When HfMoP₂ (P3̄m1) (+3.6% uniaxial strain along [11-20]) is calculated with optB88-vdW, the cell volume per atom is 16.6 Å^3/atom.
We ran PBE+U on CsF₅FeRb₂ (P4/mbm) and found that its cell volume per atom is 21.7 Å^3/atom.
When orthorhombic iron disulfide (+2% biaxial strain in the (001) plane) is calculated with DFT-r2SCAN, the cell volume per atom is 13.9 Å^3/atom. When unstrained FeS2 (Pnnm) is measured, the volume is 13.61 Å³/atom (diffraction).
We ran DFT-PBE on Co₂Hg₂Ho₅In₂ (Pbam) and found that its cell volume per atom is 22.8 Å^3/atom.
When HgMoTa₂ (Fm3̄m) (at 4 GPa) is calculated with DFT-PBE, the cell volume per atom is 17.7 Å^3/atom.
We ran PET-OMAD-S (machine-learned potential) on IrNiSi₂ (Pmn2₁) (+1.5% biaxial strain in the (001) plane) and found that its cell volume per atom is 13.3 Å^3/atom.
When GaTe₄V (P2/m) (-1.5% uniaxial strain along [001]) is calculated with PBE+D3(BJ), the cell volume per atom is 25.5 Å^3/atom.
We ran DFT-PBE on Al₄As₆Ga₃P (Cm) (+2% biaxial strain in the (100) plane) and found that its cell volume per atom is 23.9 Å^3/atom.
We ran MACE-MPA-0 (machine-learned potential) on C₇NbTa₆ (R3̄m) (at 9 GPa) and found that its cell volume per atom is 11.0 Å^3/atom.
We ran PET-MAD-S 1.6 (machine-learned potential) on W3Mo2 (Fmmm) (-3% biaxial strain in the (001) plane) and found that its cell volume per atom is 15.3 Å^3/atom.
When Al₂MgS₂Se₂ (R3̄m) (-1.6% biaxial strain in the (0001) plane) is calculated with PBE+D3(BJ), the cell volume per atom is 21.5 Å^3/atom.
We ran DFT-PBE on AgGdPt₂Zn₂ (Imm2) (-1.2% biaxial strain in the (001) plane) and found that its cell volume per atom is 17.4 Å^3/atom.